* Pb1 Te3 Tl4 in I4/mcm: HSEsol cell parameter a 8.783 Å, cell length c 13.052 Å [measured: a = 8.849, c = 13.059 Å (diffraction)]
* orthorhombic perovskite BaZrS$_3$: HSE06+D3 cell parameter a 7.025 Å, unit cell dimension b 9.880 Å, cell length c 6.905 Å [measured: a = 7.064, b = 9.984, c = 7.022 Å (powder X-ray diffraction, on the paper's own axes)]
* Fe2P-type Pt$_2$Ge in P-62m: HSE06+D3 cell parameter a 6.618 Å, cell length c 3.478 Å [measured: a = 6.683, c = 3.527 Å (Fe2P type)]
* mullite-type Bi$_2$Fe$_4$O$_9$: B3LYP cell parameter a 8.149 Å, unit cell dimension b 8.566 Å, cell length c 6.081 Å [measured: a = 7.976, b = 8.444, c = 6.006 Å (orthorhombic Pbam, 300 K, neutron powder diffraction, on the paper's own axes)]
* Al1 Sc2 in P6$_3$/mmc: r²SCAN+rVV10 cell parameter a 4.879 Å, cell length c 6.149 Å [measured: a = 4.888, c = 6.166 Å (Ni2In type, powder, X-ray diffraction)]
* Na2B8O13 in P21/c: vdW-DF3-opt2 cell parameter a 8.339 Å, unit cell dimension b 17.752 Å, cell length c 6.497 Å, β 98.21 degrees
* double perovskite La$_2$MgTiO$_6$: DFT-LDA cell parameter a 5.480 Å, unit cell dimension b 5.507 Å, cell length c 9.479 Å, β 125.22 degrees [measured: a = 5.564 Å (powder XRD, on the paper's own axes)]
* matlockite-type SrClF in P4/nmm: vdW-DF3-opt2 cell parameter a 4.100 Å, cell length c 6.940 Å [measured: a = 4.126, c = 6.958 Å]
* Mn1 Ni1 in P4/mmm: DFT (PBEsol) cell parameter a 2.495 Å, cell length c 3.550 Å [measured: a = 2.61, c = 3.49 Å (diffraction)]
* phenakite (Be$_2$SiO$_4$): vdW-DF3-opt2 cell parameter a 12.517 Å, cell length c 8.280 Å [measured: a = 12.46, c = 8.24 Å (S1_3 type)]
* stibnite Sb$_2$S$_3$ in Pnma: DFT (r2SCAN) cell parameter a 11.849 Å, unit cell dimension b 3.847 Å, cell length c 11.402 Å [measured: a = 11.292, b = 3.828, c = 11.205 Å (128 K, diffraction, on the paper's own axes)]
* CaC2-type LuC2 in I4/mmm: HSE06+D3 cell parameter a 3.529 Å, cell length c 5.990 Å [measured: a = 3.563, c = 5.964 Å (diffraction)]